Simulation summary

formula	symmetry	system	functional	remark	result	expt.
dysprosium gallium garnet (Dy<sub>3</sub>Ga<sub>5</sub>O<sub>12</sub>)	-	-	DFT (r2SCAN)	4f moments left out	net magnetic moment 0.00 μB per atom	-
HfIrZn(101) surface	Pnma, No. 62	-	DFT (r2SCAN)	-	surface energy 1.68 J/m²	-
HfMgO<sub>3</sub>	R3c, No. 161	-	AMSET (on r2SCAN's bands)	-	mobility of electrons in the photodiode 12.1 cm²/(V s); mobility of holes in the photodiode 6.4 cm²/(V s)	-
BaO<sub>17</sub>V<sub>10</sub>	C2/c, No. 15	-	r2SCAN+U, quasi-harmonic to first order	-	mean linear thermal expansion at 300 K by r2SCAN+U 6.3 10⁻⁶/K; mean linear thermal expansion from 300 to 1000 K by r2SCAN+U 7.6 10⁻⁶/K; mean Grüneisen parameter at 300 K by r2SCAN+U 1.134; thermal pressure coefficient at 300 K by r2SCAN+U 3.25 MPa/K	-
Cu<sub>4</sub>La<sub>2</sub>Zn<sub>5</sub>(011) surface	Fmmm, No. 69	-	DFT (r2SCAN)	-	surface energy 1.19 J/m²	-
monoclinic As<sub>2</sub>Co	-	-	DFT (r2SCAN)	-	calculated least direct gap 0.30 eV	band gap 0.35 eV (thermal gap, approximate)
double perovskite In<sub>2</sub>MnNiO<sub>6</sub>	-	-	hybrid DFT (HSE06)	-	formation energy -1.57 eV per atom	-
Li<sub>3</sub>O<sub>31</sub>Ta<sub>12</sub>	Pm, No. 6	-	DFT (r2SCAN)	-	density 7.60 g/cm³; energy above competing phases 61 meV/atom; cohesive energy 7.07 eV/atom; states at Fermi level 0.01 per eV per atom	-
BaMo<sub>2</sub>O<sub>12</sub>P<sub>3</sub>	R-3c, No. 167	-	r2SCAN+U	-	volume 14.3 Å³ per atom	volume 13.52 Å³/atom (diffraction)
Fe<sub>3</sub>O<sub>14</sub>P<sub>4</sub>	P2<sub>1</sub>/c, No. 14	-	r2SCAN+U	-	largest atomic moment 4.00 μB; magnetisation 0.00 T; lead of parallel spins over the best other order -10 meV per magnetic atom	-
C<sub>4</sub>Hf<sub>5</sub>N	Immm, No. 71	-	DFT (r2SCAN)	-	density 12.86 g/cm³; energy above competing phases -2 meV/atom; cohesive energy 8.01 eV/atom; states at Fermi level 0.14 per eV per atom	-
AlMn<sub>3</sub>Nb<sub>2</sub>	P6<sub>3</sub>/mmc, No. 194	-	r2SCAN+rVV10	-	largest atomic moment 2.75 μB; magnetisation 0.00 T; size of the spin polarisation at Fermi level 0.00 %; lead of parallel spins over the best other order -178 meV per magnetic atom	-
LiAg3O4	P-43n	(100) surface	DFT (r2SCAN)	-	work function 4.25 eV	-
As<sub>2</sub>BeK<sub>4</sub>	R-3m, No. 166	-	DFT (r2SCAN)	-	net magnetic moment 0.00 μB per atom	-
Sn3(PO4)2	P21/c	-	hybrid DFT (HSE06)	-	calculated least direct gap 4.65 eV	-
Hg<sub>2</sub>MgO<sub>3</sub>	Cmc2<sub>1</sub>, No. 36	-	DFT (r2SCAN)	-	calculated band gap 0.00 eV	-
Cd<sub>2</sub>CuGaTe<sub>4</sub>	I-4, No. 82	temperature: 300	r2SCAN+rVV10	-	lattice thermal conductivity in its best direction at 300 K by the Boltzmann equation in r2SCAN 4.92 W/(m K); mean lattice thermal conductivity with one isotope of each element at 300 K by the Boltzmann equation in r2SCAN 4.83 W/(m K); share of the heat-carrying phonons' scattering that is by four-phonon collisions at 300 K by the Boltzmann equation in r2SCAN 19.8 %; free path beyond which half of the heat is carried at 300 K by the Boltzmann equation in r2SCAN 171.7 nm; lattice thermal conductivity along a at 300 K by the Boltzmann equation in r2SCAN 4.92 W/(m K); lattice thermal conductivity along b at 300 K by the Boltzmann equation in r2SCAN 4.92 W/(m K)	-
Na3FeO3	P21/c	-	DFT (r2SCAN)	-	formation energy -1.67 eV per atom	-
GdMo<sub>2</sub>O<sub>8</sub>Tl	Pbcn, No. 60	-	r2SCAN+U	-	bulk modulus 37 GPa	-
Fe<sub>2</sub>GaTi(311) surface	Fm-3m, No. 225	-	DFT (r2SCAN)	-	work function 3.82 eV	-
La<sub>2</sub>O<sub>5</sub>Sr<sub>2</sub>	Cmce, No. 64	-	DFT (r2SCAN)	-	lattice thermal conductivity in its best direction at 300 K by the Boltzmann equation in r2SCAN 2.30 W/(m K)	-
GeLi<sub>2</sub>MnO<sub>4</sub>	Pmn2<sub>1</sub>, No. 31	-	r2SCAN+U	-	net magnetic moment 0.00 μB per atom	-
CCdMo<sub>2</sub>	P6<sub>3</sub>/mmc, No. 194	-	DFT (r2SCAN)	-	density 9.05 g/cm³; energy above competing phases 155 meV/atom; cohesive energy 4.93 eV/atom; states at Fermi level 0.85 per eV per atom	-
HfO<sub>5</sub>Y<sub>2</sub>(100) surface	Cmcm, No. 63	-	DFT (r2SCAN)	-	surface energy 0.97 J/m²	-